| Crystal | Space group | Functional | Mean atomic volume [Å3/atom] | measured |
|---|---|---|---|---|
| CaNiMoO4(O2) | P-1 | r2SCAN+U | 12.0 | - |
| Cs2BaI4 | I-42d | r²SCAN | 48.7 | - |
| CaPt3P2F2 | P1 | r²SCAN | 16.0 | - |
| CaAlO2 | P21/c | r²SCAN | 12.7 | - |
| ZrMo2O5 | Pmmn | r²SCAN | 11.6 | - |
| 2H-WS2 | - | r2SCAN+D4 | 18.2 | volume = 17.68 Å³/atom (diffraction) |
| Fe3MoO6 | Ia-3 | r2SCAN+U | 11.3 | - |
| Nb3P4 | R-3m | r2SCAN+rVV10 | 16.6 | - |
| Ti4Cu9Zn3 | Pm-3m | r²SCAN | 12.9 | - |
| NiMo2N3 | P6_3/mmc | r²SCAN | 9.7 | - |
| Cu2Pd3Te4 | P-3m1 | r2SCAN+rVV10 | 20.6 | - |
| CaFe4N4 | I4/m | r²SCAN | 11.2 | - |
| CuPtMo2S6 | P-3m1 | r2SCAN+rVV10 | 17.4 | - |
| NiPd2O3 | Pmna | r2SCAN+U | 12.0 | - |
| TiNb2O4 | P1 | r2SCAN+U | 11.8 | - |
| Ba2MoSnAs4 | Pnnm | r²SCAN | 32.6 | - |
| MnPdGe2 | P21 | r²SCAN | 15.1 | - |
| Pb2TiO3 | P-3 | r2SCAN+U+rVV10 | 18.2 | - |
| Ba3YWAs5 | P-1 | HSE | 31.3 | - |
| Ca2ScAsS2 | I4/mmm | r2SCAN+rVV10 | 21.9 | - |
| Zn2ScAlSe5 | R3m | optB86b-vdW | 23.7 | - |
| CaGeO3 | C2/c | r²SCAN | 13.4 | CaGeO3 (Pnma): volume = 10.32 Å³/atom (diffraction) |
| BaMgP2 | Pnma | r2SCAN+rVV10 | 25.9 | - |
| Nb5B3 | Pnma | r²SCAN | 13.1 | - |